- MgLaZnIn2 (No. 107): HSE06 volume 24.5 Å³ per atom
- Mg4CuZn (No. 97): HISS volume 19.1 Å³ per atom
- V2MoSi (Ama2): PET-MAD-S 1.6 (machine-learned potential) volume 13.4 Å³ per atom
- zinc-blende CdTe (No. 216), (110)-plane biaxial strain: +2%: bond-order (force field) volume 34.9 Å³ per atom [measured: unstrained CdTe (F-43m): volume = 34.01 Å³/atom (diffraction)]
- Ta2VCo2Ni (No. 12): optPBE-vdW volume 13.4 Å³ per atom
- LaAlSeS (No. 6): LC-ωPBE+SOC volume 23.4 Å³ per atom
- InAl2NP2 (No. 44): LDA volume 17.8 Å³ per atom
- LaHBrI (No. 186): vdW-DF3-opt1 volume 26.9 Å³ per atom
- SiSn (No. 187), under 3 GPa pressure: HSE06 volume 25.9 Å³ per atom
- Ti4ZnInO2 (No. 187): HISS volume 13.3 Å³ per atom
- Zn3GaN4 (No. 215): BEEF-vdW volume 12.3 Å³ per atom
- tetragonal YC2 (I4/mmm), -1% uniaxial strain along [110]: CHGNet 0.3.0 (machine-learned potential) volume 14.0 Å³ per atom [measured: unstrained YC2 (I4/mmm): volume = 13.95 Å³/atom (diffraction)]
- Nb2GaC MAX phase, (11-20)-plane biaxial strain: -1.2%: r2SCAN+D3(BJ)-ATM volume 14.1 Å³ per atom
- Na2YInO4 (No. 10): PBEsol volume 13.0 Å³ per atom
- AgMg2BO4 (I-42m): r2SCAN volume 10.5 Å³ per atom
- V6IrNi (Pm-3): r2SCAN volume 13.0 Å³ per atom
- AgInGeS4 (No. 82): PBEsol volume 23.9 Å³ per atom
- TeSe3O8 (No. 40), ε_[010] = -3%, uniaxial: HSE06+D3(BJ) volume 14.5 Å³ per atom
- Ti6AlSiC4 (No. 187): r2SCAN volume 12.3 Å³ per atom
- MgMnPt2 (No. 47): r2SCAN volume 15.2 Å³ per atom
- In2GaNSb2 (No. 156): r2SCAN volume 26.0 Å³ per atom
- TaPt2 (No. 71): TM volume 15.6 Å³ per atom [measured: TaPt2 (Cmcm): volume = 15.90 Å³/atom (diffraction)]
- ZrNbSi2As2 (No. 99): r2SCAN volume 17.1 Å³ per atom
- CdSnO3 (No. 11), ε_[010] = -1.5%, uniaxial: PBEsol volume 14.9 Å³ per atom
- HfVGa (No. 129): r2SCAN+D3(BJ) volume 16.5 Å³ per atom
- InB2N2P (No. 156): HSE06+D3(BJ) (remark: doubtful: it relaxed to a cell whose proportions differ from the given one's by over 8%) volume 11.4 Å³ per atom
- CsBaCl3 (No. 127): LDA volume 36.3 Å³ per atom
- Sr2Pd (Fm-3m): PBEsol volume 33.1 Å³ per atom
- Sc2MgSe4 (No. 160): PBEsol volume 25.7 Å³ per atom
- marcasite-type RuSb2 (Pnnm): HSE06 volume 21.0 Å³ per atom [measured: volume = 21.05 Å³/atom (diffraction)]
- Rb3NaH4Po4 (No. 44): LDA volume 29.5 Å³ per atom
- WNbMo3 (No. 160): r2SCAN volume 16.1 Å³ per atom